Calculated properties

hcp Ti, under biaxial strain of -1.5% in the (0001) plane; MEAM (force field); volume 17.0 Å³/atom; vs expt.: unstrained Ti (P63/mmc): volume 17.66 Å³/atom (diffraction)
MoTaW2 (space group P4mm); DFT (PBEsol); orientationally averaged ρλ figure of merit 8.564 10⁻¹⁶ Ω m²; product of resistivity and electron mean free path in the ab plane 8.633 10⁻¹⁶ Ω m²; ρ × λ parallel to the c axis 8.428 10⁻¹⁶ Ω m²; νH 0.303; polycrystalline longitudinal elastic wave velocity vl 5.213 km/s; isotropic aggregate VS 2.769 km/s